DFT results

When Li2La2Hf3Se10 (I4/mmm) (at 4 GPa) is calculated with PET-MAD-S 1.6 (machine-learned potential), the volume is 23 Å³/atom.
When MnCoPtPd (Pmmm) is calculated with DFT (PBE), the density of states within about 0.2 eV of the Fermi level is 1.123 states/eV per atom, the mean Fermi velocity is 2.901 10⁵ m/s, the spin polarisation near the Fermi level is -32.51 % and the largest spin moment on one atom is 3.470 μB.
When rocksalt strontium oxide (Fm-3m) is calculated with DFT (PBEsol), the density is 5.134 g/cm³, the mean distance to the nearest neighbour is 2.559 Å, the lattice constant a is 5.118 Å and the mean distance from the O site to its 6 nearest neighbours is 2.559 Å. In the lab, it shows a density of 5.009 g/cm³ (298 K) and a = 5.15 Å (rock salt).
When tetradymite-type Sb2SeTe2 (R-3m) (+1.5% uniaxial strain along [11-20]) is calculated with PBE+D3(BJ), the mean transverse strain is -0.498 %.
When hexagonal diamond silicon (+3.6% biaxial strain in the (0001) plane) is calculated with SevenNet-0 (machine-learned potential), the volume is 22 Å³/atom. As measured, unstrained Si (Fd-3m) has a volume of 20.02 Å³/atom (298 K, diffraction).
When CdHg2Te3 (C2) is calculated with r2SCAN meta-GGA (remark: without LO-TO splitting), the highest zone-center phonon frequency is 180 cm-1.
We ran DFT (PBE) on BaSnO3 (Imma) and found that its lattice constant a is 5.910 Å, its lattice constant b is 8.358 Å, its lattice constant c is 5.910 Å, its density is 6.918 g/cm³ and its mean distance to the nearest neighbour is 2.259 Å. Measurements on BaSnO3 (Pm-3m) find a density of 7.238 g/cm³.
We ran CHGNet 0.3.0 (machine-learned potential) on Tl (Fm-3m) and found that its energy relative to the hcp structure is 0.23 meV/atom.
When Fe3CoS2Se2 (Pm) is calculated with DFT (PBEsol), the calculated band gap is 0.0 eV.
We ran HSE06@PBE on HfSnO4 (P-4m2) and found that its calculated smallest direct gap is 3.370 eV.
We ran PET-OMat-S (machine-learned potential) on BaAl2HfO6 (P4/mmm) and found that its volume is 11 Å³/atom.
We ran MACE-MPA-0+D3(BJ) (machine-learned potential) on Cd8S4Se3Te (Pm) and found that its formation energy is -0.6 eV/atom.
When ordered Si2.5Ge0.5N4 (Pm) (-1.6% biaxial strain in the (100) plane) is calculated with DFT (PBEsol), the volume is 11 Å³/atom.
When Ba2BiTaO6 (C2/m) is calculated with PBE0@PBE, the calculated band gap is 4.3 eV. Experiment gives Ba2BiTaO6 (R-3) a band gap of 3.2 eV (film, 40 nm, optical absorption).
We ran DFT (PBEsol) on IrCo2Pt (I-4m2) (-1% biaxial strain in the (100) plane) and found that its lattice constant c is 7.374 Å, its density is 16.91 g/cm³, its mean distance to the nearest neighbour is 2.581 Å, its shortest distance from Pt to its first shell of neighbours is 2.591 Å, its longest distance from Pt to its first shell of neighbours is 2.610 Å and its strain normal to the (100) plane is 1.118 %.
We ran r2SCAN+D3(BJ) on gamma-silicon nitride (+0.75% biaxial strain in the (001) plane) and found that its energy relative to the unstrained cell is 1.732 meV/atom and its mean in-plane stress, positive in tension is 4.625 GPa.